Calculations on nitrogen on the oxygen site (N_O) in tetragonal NdLi₃OTeSe (space group P4/nmm, No. 129) with r²SCAN+rVV10, against HSE06's band edges (remark: 4f levels left out) yield a dopant acceptor ionization energy EA − EV of 0.24 eV and an energy separation between the deepest defect level and the nearest band edge of 0.24 eV. With r2SCAN, we obtain for orthorhombic AlInN₂ (space group Pna2₁, No. 33) a magnetic moment per atom of 0.00 Bohr magnetons per atom. Calculations on NaLiO (space group P4/nmm) with r2SCAN yield a ΔEf of -1.66 eV per atom. Calculations on a (101̄7)-oriented surface of rhombohedral TiMg₂O₃ (space group R3m, No. 160) with r2SCAN (remark: may be polar) yield a specific surface energy of 1.49 J m-2. Measurements on KV3O8 (P21/m) find a band gap of 1.91 eV (powder, diffuse reflectance). Calculations on monoclinic potassium trivanadate (KV₃O₈) (space group P2₁/m, No. 11) with HSE06 yield a calculated band gap of 3.47 eV. With r2SCAN, we obtain for a (001)-oriented surface of orthorhombic Pd₃B (space group Pnma, No. 62) a ΔE_H* (r2SCAN) of -0.49 eV, a ΔE_S* (r2SCAN) of -1.53 eV and a r²SCAN adsorption energy difference ΔE_H* − ΔE_S* of 1.04 eV. Calculations on a (201)-oriented surface of monoclinic Hf₂KS₄ (space group P2₁/m, No. 11) with r2SCAN yield a work function of 3.44 eV. Calculations on Tl2WO6 (space group P42/mnm) with r2SCAN yield a ΔEf of -1.39 eV per atom. Calculations on trigonal Ti₂HfBa₃O₉ (space group P3̄m1, No. 164) with HSE06 yield a calculated direct band gap of 3.80 eV and a calculated band gap with SOC of 3.65 eV. Calculations on orthorhombic Mn₂TcV₃ (space group Cmmm, No. 65) with r2SCAN yield a ΔEf of -0.28 eV per atom. With r2SCAN, we obtain for tetragonal Lu₂Ca₂LiNaSi₂O₈F₄ (space group I4₁/acd, No. 142) a V/N of 12.4 Å³/atom. Calculations on monoclinic SnAlLiSiN₄ (space group Pc, No. 7) with r2SCAN yield a compression modulus of 156 GPa.